Crystal, Space group, Case, lab value, Method, Remark, Highest optical phonon frequency at Γ [cm^-1]
PbSn4S5, I4/mmm, -, -, PET-OMAD-S (machine-learned potential), without LO-TO splitting, 206
Au2BaSnO4, P-3m1, -, -, MACE-MPA-0 (machine-learned potential), without LO-TO splitting, 599
CdZnSe2, R3m, +4.5% biaxial strain in the (0001) plane, -, PW91, without LO-TO splitting, 204
S, P3121, -, "S (orthorhombic (rhombic), Fddd): highest zone-centre phonon = 473 cm⁻¹ (polycrystal, 300 K, Raman-active Ag internal mode, Raman scattering)", RPBE+D3, doubtful: it relaxed to a cell whose proportions differ from the given one's by over 8%; without LO-TO splitting, 476
dhcp Ag, -, -, -, EAM (force field), without LO-TO splitting, 170
Sr2HfTaO6, I4/m, -, -, MACE-MPA-0 (machine-learned potential), without LO-TO splitting, 695
B6P, R-3m, at 3 GPa, -, DFT (PBE), without LO-TO splitting, 1059
Zn4S3Se, P3m1, -, -, DFT (PBEsol), without LO-TO splitting, 334
LiFeZr2O6, Amm2, -, -, PET-OMat-S (machine-learned potential), not the ground state; without LO-TO splitting, 806
TiV2NbO8, C2/m, -, -, MACE-MPA-0 (machine-learned potential), without LO-TO splitting, 671
Ga2AlAs3, Imm2, +2% biaxial strain in the (001) plane, -, DFT-LDA, without LO-TO splitting, 352
Ag2FBr, R-3m, -, -, PET-MAD-S 1.6 (machine-learned potential), without LO-TO splitting, 168
Y2PdInPb4, P4/mmm, -, -, PET-OMAD-S (machine-learned potential), without LO-TO splitting, 158
KYS2, R-3m, +1.5% uniaxial strain along [1-100], -, DFT (PBE), without LO-TO splitting, 262
Mg2CdZnO4, P3m1, -, -, PBE+U, without LO-TO splitting, 603
Ga7N2As5, R3m, -, -, SevenNet-l3i5 (machine-learned potential), without LO-TO splitting, 466
tetradymite-type Sb2SeTe2, -, +2.25% uniaxial strain along [11-20], "unstrained Sb2SeTe2 (rhombohedral tetradymite-type, R-3m): highest zone-centre phonon = 168 cm⁻¹ (300 K, polarised micro-Raman)", PBE+D3(BJ), without LO-TO splitting, 176
B2 WMo, -, -, -, vdW-DF-C09, without LO-TO splitting, 191
delafossite AgInO2, R-3m, -, "highest zone-centre phonon = 614 cm⁻¹ (3-layer polytype, powder, Raman)", vdW-DF-cx, without LO-TO splitting, 594
HfMoO4, P21/c, -, -, SevenNet-0 (machine-learned potential), without LO-TO splitting, 691
SnGe2SiO8, P3, -, -, rigid-ion Morse (force field), without LO-TO splitting, 1060
CdHgBe2S4, P3m1, -, -, r2SCAN meta-GGA, without LO-TO splitting, 642
Ag2CeAs2, P-3m1, -1% biaxial strain in the (10-10) plane, -, DFT (PBE), without LO-TO splitting, 171
rock-salt CsBr, Fm-3m, "-4.5% biaxial strain in the (001) plane, other dimensions held", unstrained CsBr (Pm-3m): highest zone-centre phonon = 76.39 cm⁻¹ (measured phonon dispersion), DFT (PBE), without LO-TO splitting, 91